Computed values

## monoclinic ScSbO4 (P21/c)
PBEsol results
mean long-wavelength refractive index: 2.145

## CaCu2SiS4 (I-42m)
PET-OMAD-S (machine-learned potential) results
remark: without LO-TO splitting
top zone-centre optical mode: 510 cm⁻¹

## monoclinic Mg2Zn2S3O (Cm)
PBEsol results
maximum zone-centre vibrational frequency of the computational cell: 538.8 cm⁻¹
ΔE_mix vs. Cm MgZnS2 and Cm MgZnO2: 66.46 meV/atom

## triclinic ordered TaAs1.25P0.75 (P1)
rev-vdW-DF2 results
remark: doubtful: it includes the strain energy of another functional's geometry
ΔE_mix vs. C2/m TaP2 and C2/m TaAs2: 16.40 meV/atom

## tetragonal Li2SrGeS4 (I-42m)
HSE06 results
volume per atom: 21 Å^3/atom
experimental value: volume 20.73 Å³/atom (293 K, diffraction)

## tetragonal PdNiGe (P4/nmm)
PBEsol+DMFT results
maximum PM-phase persistent d-shell moment: 0.018 μ_B
largest instantaneous d-shell moment m_inst: 0.970 μ_B
quasiparticle mass renormalization: 1.135

## K3LaTb2S6 (C2/m)
PBEsol results
G_Hill: 26.51 GPa
Young's modulus (Voigt–Reuss–Hill average): 66.05 GPa
maximum zone-centre vibrational frequency of the computational cell: 257.1 cm⁻¹
maximum site-projected spin moment: 5.862 μ_B
ΔE_mix vs. R-3m KTbS2 and R-3m KLaS2: 5.237 meV/atom
Poisson's ratio from the Hill-averaged bulk and shear moduli: 0.246

## BeZnTe2 (R3m), +1.2% biaxial strain in the (0001) plane
mBEEF results
volume per atom: 26 Å^3/atom

## monoclinic ordered Sn0.4Ge0.6S0.4Te0.6 (Cm), uniaxial strain ε = +1% along [100]
AM05 results
calculated direct band gap: 0.503 eV

## hexagonal CaGe2Si2 (P63/mmc)
LDA results
remark: doubtful
density of states N(E) averaged over approximately EF ± 0.2 eV: 0.290 states/eV per atom

## rhombohedral MgCd2WO6 (R3), shear strain of +3% between the [0001] and [11-20] directions
AM05 results
calculated direct band gap: 2.491 eV

## Y3AsTe2 (P-3m1), +1.5% biaxial strain in the (0001) plane, other dimensions held
PBEsol results
remark: without LO-TO splitting
top zone-centre optical mode: 203 cm⁻¹

## orthorhombic PbZnS2 (Pmn21), pressurized to 4 GPa
HSE06 results
calculated band gap Eg: 1.6 eV

## rhombohedral Co3Ge2 (R-3m)
PBEsol+DMFT results
maximum PM-phase persistent d-shell moment: 0.349 μ_B
largest instantaneous d-shell moment m_inst: 1.439 μ_B
quasiparticle mass renormalization: 1.633

## tetragonal ZrSe (P4/nmm), constrained to the ZrS lattice
r2SCAN-L results
density of states N(E) averaged over approximately EF ± 0.2 eV: 0.670 states/eV per atom
Fermi velocity averaged over the Fermi surface: 3.765 10⁵ m/s

## rhombohedral MgZrF6 (R-3)
PET-MAD-S 1.6 (machine-learned potential) results
volume per atom: 15 Å^3/atom

## tetragonal Ba2SH2 (I4/mmm)
r²SCAN results
remark: doubtful
harmonic mean of the directional hole effective masses: 1.876 mₑ

## monoclinic YAuS2 (P2/m)
r²SCAN results
remark: doubtful
relative permittivity εr (electronic contribution, averaged over directions): 8.046
mean long-wavelength refractive index: 2.837

## ZrOHI (R-3m)
r2SCAN+rVV10 results
conduction-band effective mass: 1.15 mₑ

## CuAu-ordered CuGaSe2
mBEEF results
ΔHf: -0.5 eV/atom
experimental value: CuGaSe2 (I-42d): formation enthalpy -316.6 kJ/mol

## tetragonal Ta4Nb2Mo5W (I4/mmm)
PBEsol results
volume per atom: 16 Å^3/atom

## Ti2MoPd3Ge3 (Amm2)
r2SCAN+SOC results
density of states N(E) averaged over approximately EF ± 0.2 eV: 0.710 states/eV per atom

## ScSn2TaO6 (Amm2)
SCAN results
remark: doubtful: it includes the strain energy of another functional's geometry
ΔHf: -2.6 eV/atom

## orthorhombic LiCd2InSe2S2 (Fmm2)
PBEsol results
conduction-band effective mass: 0.16 mₑ

## tetragonal CaWO4 (I41/a), pressurized to 6 GPa
r²SCAN results
volume per atom: 12 Å^3/atom
experimental value: CaWO4 (I41/a) at ambient pressure: volume 13.03 Å³/atom (diffraction)

## orthorhombic Nb5Cr (Cmmm)
r²SCAN results
volume per atom: 17 Å^3/atom

## orthorhombic RbBeCl3 (Cmc21)
r2SCAN+D3(BJ) results
calculated direct band gap: 6.367 eV

## Ta2O5 (Cmmm), +5.4% shear strain between [100] and [010]
PBEsol results
energy difference ΔE with respect to the unstrained lattice: 1.632 meV/atom
τ: 0.774 GPa

## monoclinic TaNb3P3N (Cm)
PBEsol results
density of states N(E) averaged over approximately EF ± 0.4 eV: 0.217 states/eV per atom
maximum zone-centre vibrational frequency of the computational cell: 456.2 cm⁻¹
ΔE_mix vs. Cm TaNb3P4 and Cm TaNb3N4: 153.6 meV/atom

## tetragonal Y2AsBi (P4/nmm)
r²SCAN results
volume per atom: 32 Å^3/atom

## monoclinic YRhNi2 (C2/m)
PET-OMat-S (machine-learned potential) results
volume per atom: 15 Å^3/atom

## cubic Rh2CuSi (Fm-3m)
PBEsol results
remark: without LO-TO splitting
top zone-centre optical mode: 269 cm⁻¹